At the B3LYP level, rhombohedral chromium tribromide (remark: it relaxed far from the starting structure) shows a calculated band gap of 3.43 eV. When CrBr3 (R-3) is measured, the optical gap is 1.68 eV (4.2 K, optical absorption).
At the MS2 level, wolframite-type magnesium tungstate (#13) shows a calculated band gap of 3.60 eV. Experiment gives it a band gap of 4.06 eV (wolframite, direct, optical absorption).